DFT results

## CoNiAl2 (Pm, no. 6), (001) in-plane biaxial strain of +1.6%
LAK results
DOS within ~0.2 eV of EF: 0.535 states/eV per atom
DOS spin polarization near EF: -31.88 %
largest atomic spin magnetic moment: 1.406 μB

## BaSi (Cmcm, no. 63)
DFT-PBE results
V/N: 31.8 Å^3/atom
experiment: volume 30.97 Å³/atom (diffraction)

## CaH2 (P4_2/mnm, no. 136)
DFT-PBE results
V/N: 15.7 Å^3/atom
experiment: CaH2 (Pnma): volume 12.23 Å³/atom (293 K, diffraction)

## Cu6AlGe (Pmm2, no. 25), (100) in-plane biaxial strain of +2%
DFT-r2SCAN results
DOS within ~0.2 eV of EF: 0.278 states/eV per atom
strain-induced change in total energy: 7.448 meV/atom
⟨σ∥⟩ (tension positive): 4.642 GPa

## Mg2PCl (P3m1, no. 156)
PET-MAD-S 1.6 (machine-learned potential) results
K0: 54 GPa

## Si2CGe (R3m, no. 160), (0001) in-plane biaxial strain of -0.5%
PET-OMat-S (machine-learned potential) results
V/N: 15.2 Å^3/atom

## Sr2MgWS6 (I4/m, no. 87)
PET-OMAD-S (machine-learned potential) results
remark: without LO-TO splitting
top zone-centre optical mode: 426 cm⁻¹

## WNb6 (Fmmm, no. 69), +2.4% uniaxial deformation along [100]
DFT-PBEsol results
theoretical E_gap: 0.00 eV

## Sc4SSeTe4 (C2/m, no. 12)
DFT (LDA) results
DOS within ~0.2 eV of EF: 0.170 states/eV per atom

## CuGaF4 (R-3m, no. 166)
SevenNet-0 (machine-learned potential) results
V/N: 11.3 Å^3/atom

## Ba5Ti4CrO15 (Cmmm)
PBE+U results
largest atomic spin magnetic moment: 2.580 μB

## SrSiP2 (P3m1)
PET-OMAD-S (machine-learned potential) results
remark: doubtful: it includes the strain energy of another functional's geometry
formation energy per atom: -0.17 eV per atom

## CsYNi4As4 (C2/m, no. 12)
MACE-MPA-0 (machine-learned potential) results
formation energy per atom: -0.53 eV per atom

## Pb2HfNbO6 (Fm-3m, no. 225)
DFT-r2SCAN results
formation energy per atom: -2.50 eV per atom

## SnGeSi2O8 (Cmmm, no. 65), (001) in-plane biaxial strain of -0.8%
rigid-ion Morse (force field) results
V/N: 9.4 Å^3/atom

## Ga5AlN6 (Cm)
DFT-r2SCAN results
theoretical E_gap: 2.61 eV